DFT results

Formula; Space group; Case; Functional; Remark; Result; expt.
ordered Cs0.5Rb0.5SbF4; C2; -; SevenNet-l3i5+D3(BJ) (machine-learned potential); doubtful: it relaxed to a cell whose proportions differ from the given one's by over 8%; formation energy from the elements -2.6 eV atom⁻¹; -
Sr4Sb2O; I4mm; -; PBEsol; -; elastic-constant Debye temperature T_D 252.1 K; -
ordered Ba0.5Sr0.5ZrO3; Imm2; -; MS2; doubtful; harmonic average of the effective mass of holes over crystal directions 2.344 mₑ; -
AlLiSiSe4; I-4; -; r²SCAN; doubtful; harmonic average of the effective mass of holes over crystal directions 1.286 mₑ; -
MgZnGaAl2; I4mm; -; PET-OMAD-S (machine-learned potential); -; mean atomic volume 18 Å³/atom; -
MnRh2Ti; Fm-3m; -; SevenNet-0 (machine-learned potential); -; mean atomic volume 15 Å³/atom; -
Cu2Sb-type AlMnGe; P4/nmm; ε_biax = -2% in the (110) plane; r²SCAN; -; mean atomic volume 14 Å³/atom; unstrained AlMnGe (P4/nmm): volume = 15.15 Å³/atom (diffraction)
TaLaMg2O6; C2/m; -; PBEsol; -; formation energy from the elements -2.9 eV atom⁻¹; -
KLi2AsBr6; R-3; -; PET-OMat-S (machine-learned potential); -; "polycrystalline shear modulus in the Voigt-Reuss-Hill approximation 6.41 GPa; E_Hill 16.35 GPa; second-order elastic constant C11 29.46 GPa; second-order elastic constant C12 9.37 GPa; second-order elastic constant C13 5.24 GPa; second-order elastic constant C33 16.17 GPa"; -
Al4CuPtSc2; Amm2; -; HSE06; -; calculated band gap 0.0 eV; -
TiZnBaSe4; P4/nbm; -; SevenNet-0 (machine-learned potential); -; lowest q = 0 optical phonon frequency ν_opt (minus sign if imaginary) 29.01 1/cm; -
Al2TeSe; R3m; -; evGW@r2SCAN; -; calculated direct band gap 2.603 eV; -
ZrSeTe; C2/m; -0.8% axial strain in the [100] direction; r2SCAN+rVV10; -; "distance from Se to its farthest first-shell neighbor 2.688 Å; mean lateral strain ε_lat 0.160 %"; -
VSn; P213; -; WC; doubtful: it includes the strain energy of another functional's geometry; energy relative to the P6/mmm phase 134.3 meV/atom; -
WTaCN; Pm; -; MACE-MPA-0 (machine-learned potential); -; compression modulus 357 GPa; -
Pd2Mg; Fd-3m; -; MACE-MPA-0 (machine-learned potential); -; mean atomic volume 17 Å³/atom; -